## Cu4O3 in I4_1/amd
optB86b-vdW results
cell parameter a: 5.850 Å
unit-cell parameter c: 9.869 Å
measured: a = 5.84, c = 9.93 Å (paramelaconite, tetragonal)

## MoI2 in Cmce
RPBE results
remark: it relaxed far from the starting structure
cell parameter a: 19.209 Å
b-axis lattice constant: 13.226 Å
unit-cell parameter c: 13.225 Å
measured: a = 15.803, b = 12.562, c = 12.562 Å (diffraction, on the paper's own axes)

## NaCaB5O6(OH)6·5H2O in P-1
r2SCAN0 results
cell parameter a: 6.594 Å
b-axis lattice constant: 8.726 Å
unit-cell parameter c: 12.724 Å
interaxial angle alpha: 105.21 deg
β: 90.41 deg
unit-cell parameter γ: 108.97 deg

## ZrCl4 in P2/c
PBE results
cell parameter a: 7.037 Å
b-axis lattice constant: 8.335 Å
unit-cell parameter c: 6.351 Å
β: 106.58 deg
measured: a = 6.361, b = 7.407, c = 6.256 Å (X-ray diffraction, on the paper's own axes)

## HgCr2S4 in Fd-3m
r2SCAN+D3 results
remark: D3 may have made this false
cell parameter a: 10.236 Å
measured: a = 10.201 Å (spinel)

## rhombohedral KIO3 in R3m
revPBE results
remark: it relaxed far from the starting structure
cell parameter a: 6.458 Å
unit-cell parameter c: 8.968 Å

## K2AgIn3Se6 in C2/c
revPBE+D3 results
cell parameter a: 11.600 Å
b-axis lattice constant: 11.602 Å
unit-cell parameter c: 21.412 Å
β: 98.19 deg

## C40 vanadium disilicide
PBE+D3 results
cell parameter a: 4.498 Å
unit-cell parameter c: 6.292 Å
measured: a = 4.562 Å (hexagonal)

## Na3AlF6 in P21/c
RPBE results
cell parameter a: 5.600 Å
b-axis lattice constant: 5.797 Å
unit-cell parameter c: 9.841 Å
β: 124.64 deg
measured: a = 5.414 Å (monoclinic alpha phase, 295 K, P21/n setting, diffraction, on the paper's own axes)

## α-lithium orthoborate
PBE0 results
cell parameter a: 3.252 Å
b-axis lattice constant: 9.129 Å
unit-cell parameter c: 8.287 Å
β: 101.28 deg

## K2NiF4-type distrontium ruthenate
r2SCAN+D4 results
cell parameter a: 3.883 Å
unit-cell parameter c: 12.661 Å
measured: a = 3.87, c = 12.74 Å (K2NiF4 type)

## sulvanite-type copper niobium selenide
r2SCAN+D3 results
cell parameter a: 5.602 Å
measured: a = 5.638 Å (X-ray diffraction)

## Ba2GaSe4 in P2_1/c
vdW-DF2 results
cell parameter a: 13.654 Å
b-axis lattice constant: 6.657 Å
unit-cell parameter c: 21.594 Å
β: 105.04 deg
measured: a = 13.239, b = 6.431, c = 20.643 Å (single crystal, single-crystal X-ray diffraction, on the paper's own axes)

## ZnB12O14(OH)10 in P2_1/c
HSEsol results
cell parameter a: 11.444 Å
b-axis lattice constant: 8.542 Å
unit-cell parameter c: 8.616 Å
β: 101.99 deg

## lanthanum hafnate pyrochlore
vdW-DF-cx results
cell parameter a: 10.731 Å
measured: a = 10.77 Å (pyrochlore)

## trigonal magnesium bismuthide
revPBE results
cell parameter a: 4.752 Å
unit-cell parameter c: 7.497 Å
measured: a = 4.675, c = 7.416 Å (α (low-temperature), La2O3 type)

## cubic yttrium oxide
RPBE results
cell parameter a: 10.744 Å
measured: a = 10.6 Å

## K3SmAs2S8 in C2/c
HSE06+D3 results
cell parameter a: 10.205 Å
b-axis lattice constant: 18.292 Å
unit-cell parameter c: 8.636 Å
β: 116.26 deg

## V4O7 in P-1
optB86b-vdW results
cell parameter a: 5.508 Å
b-axis lattice constant: 6.760 Å
unit-cell parameter c: 7.005 Å
interaxial angle alpha: 64.42 deg
β: 70.68 deg
unit-cell parameter γ: 75.21 deg
measured: a = 5.504 Å (four-circle X-ray diffraction, on the paper's own axes)

## Rb2AgVS4 in Fddd
r2SCAN+D3 results
cell parameter a: 5.785 Å
b-axis lattice constant: 13.273 Å
unit-cell parameter c: 22.878 Å
measured: a = 5.82, b = 13.359, c = 23.184 Å (diffraction, on the paper's own axes)

## K2AgVS4 in Fddd
PBE+D3 results
cell parameter a: 5.735 Å
b-axis lattice constant: 12.731 Å
unit-cell parameter c: 21.846 Å
measured: a = 5.807, b = 12.939, c = 22.296 Å (diffraction, on the paper's own axes)

## tetragonal TlSe in I4/mcm
SCAN results
cell parameter a: 8.106 Å
unit-cell parameter c: 7.049 Å
measured: a = 8.02, c = 7 Å

## BaZnOS in Cmcm
AM05 results
cell parameter a: 3.920 Å
b-axis lattice constant: 12.834 Å
unit-cell parameter c: 6.075 Å
measured: a = 3.962, b = 12.854, c = 6.117 Å (240 K, diffraction, on the paper's own axes)

## diaspore (aluminum oxyhydroxide)
HSE06 results
cell parameter a: 9.406 Å
b-axis lattice constant: 2.839 Å
unit-cell parameter c: 4.404 Å
measured: a = 9.425 Å (Pbnm b is Pnma a, on the paper's own axes)